Computed values

With GGA-PBE, we obtain for the neutral point defect Hᵢ in trigonal PtSSe (space group P3m1, #156) (24 atoms per supercell) a calculated ε(lowest unoccupied) − ε(highest occupied) of 0.000 eV.
Calculations on tetragonal AgLaOS(100) surface (space group P4/nmm, #129) (4.0 Å thick film) with GGA-PBEsol yield a calculated E_gap of 1.41 eV.
Calculations on Mo substituting for Mn in SmMn2Si2 (space group I4/mmm) (under -3% of biaxial strain in the (001) plane (on the ordered crystal's own axes), 25% Mo) with GGA-PBEsol yield a lattice parameter a of 3.762 Å, a c-axis length of 10.97 Å, a mean dopant–neighbour distance over the 4 closest atoms of 2.460 Å and a relative change in volume per atom of 2.567 %.
With MEAM (force field), we obtain for monoclinic Mn-Fe-Co compound Mn₂Fe₅Co (space group C2/m, #12) a bulk elastic modulus of 177 GPa.
Calculations on monoclinic S₅Se₂Sn₄Te (space group Pm, #6) with PBE+D3(BJ) yield a mean Se–neighbor distance (3 nearest neighbors) of 2.705 Å and a mean Te–neighbor distance (3 nearest neighbors) of 2.926 Å.
Experiment gives Tl (Im-3m) a volume of 29.25 Å³/atom (diffraction). Calculations on cubic Tl (space group Im-3m, #229) with GGA-PBE yield an atomic volume of 31.5 Å³ per atom.
With HSE06@PBE, we obtain for a two-dimensional crystal of rhombohedral S₅SeSn₃ (space group R3, #146) (number of layers: 3) a calculated direct band gap of 2.057 eV.
With PET-MAD-S 1.6+D3(BJ) (machine-learned potential), we obtain for rhombohedral MgS₄SeZn₄(11-20) surface (space group R3m, #160) (5.9 Å thick film) a surface energy γ of 0.66 J m-2.
Calculations on orthorhombic CGeSi₂ (space group Pmn2₁, #31) with LDA yield a ΔEf of 0.16 eV atom⁻¹.
Calculations on monoclinic As₂SSe₂ (space group Cm, #8) with LDA yield a direction-averaged hole mass mh (harmonic mean) of 0.323 m_0.
With HSE06@PBE, we obtain for tetragonal γ-AlLiO₂(001) surface (6.3 Å thick film) a CBM depth below vacuum of 2.16 eV.
With RPBE, we obtain for tetragonal Cu-Co-Al compound CuCoAl₂(110) surface (space group P4/mmm, #123) (4.0 Å thick film) an average DOS within approximately ±0.2 eV of the Fermi level of 0.832 states/eV per atom.
Calculations on rhombohedral ordered In₀.₈Ga₀.₂P(11-20) surface (space group R3m, #160) (6.2 Å thick film) with PBE+D3(BJ) (remark: doubtful: it includes the strain energy of another functional's geometry) yield a surface energy γ of 0.84 J m-2.
With r2SCAN+rVV10, we obtain for a vanadium-on-Zr substitution in trigonal ZrTa₂C₃ (zirconium tantalum carbide) (space group P-3m1, #164) (1/4 substitution) an average DOS within approximately ±0.4 eV of the Fermi level of 0.330 states/eV per atom.
Calculations on the neutral point defect Auᵢ in L12 Au₃Pd (space group Pm-3m, #221) (32-site supercell, μ_Pd at the Pd-rich limit) with SevenNet-l3i5 (machine-learned potential) yield a formation energy E_f of 3.65 eV.
Calculations on the (11-20) face of trigonal SrCaCu₂Sb₂ (strontium calcium copper antimonide) (space group P-3m1, #164) (9.0 Å thick film) with GGA-PBE yield a surface energy γ of 0.70 J m-2.
With PW91, we obtain for the neutral point defect Oᵢ in CHf₂Sn MAX phase (32 atoms per supercell) an average DOS within approximately ±0.4 eV of the Fermi level of 0.347 states/eV per atom.
Calculations on the (10-10) surface of Mg2Sn (space group P-62m) (14.6 Å film) with LDA yield an average DOS within approximately ±0.2 eV of the Fermi level of 0.481 states/eV per atom.
In the lab, bulk LaIrGe3 (I4mm) shows a band gap of 0 eV (a metal, no gap). Calculations on the (100) face of tetragonal LaIrGe₃ (lanthanum iridium germanide) (space group I4mm, #107) (8.8 Å thick film) with GGA-PBEsol yield a calculated E_gap of 0.00 eV.
Experiment gives CuGaSe2 (I-42d) an electron affinity of 4 eV. Calculations on the (110) surface of chalcopyrite CuGaSe2 (space group I-42d) (5.9 Å film) with PW91 yield a CBM depth below vacuum of 4.62 eV.
With TASK, we obtain for beta-quartz O₂Si (remark: doubtful) a direction-averaged hole mass mh (harmonic mean) of 3.886 m_0.
Calculations on a sheet of CrPS4 (space group C2/m) (2 layers) with r²SCAN yield a valence band maximum below the vacuum level of 6.08 eV.
With GGA-PBE, we obtain for a neutral Bi-on-Cu antisite in BiCu (space group P63/mmc) (32-atom cell, Bi-rich) a formation energy E_f of 1.46 eV.
Calculations on tetragonal SrHfBi₂Sb₄ (strontium hafnium bismuth antimonide) (space group P4/mmm, #123) with GGA-PBEsol yield a volumetric mass density of 8.948 g/cm3, an average distance from each atom to its closest neighbor of 3.226 Å, a lattice parameter a of 5.176 Å, a c-axis length of 8.111 Å, a mean Bi–neighbor distance (8 nearest neighbors) of 3.292 Å and a mean Sb–neighbor distance (8 nearest neighbors) of 3.292 Å.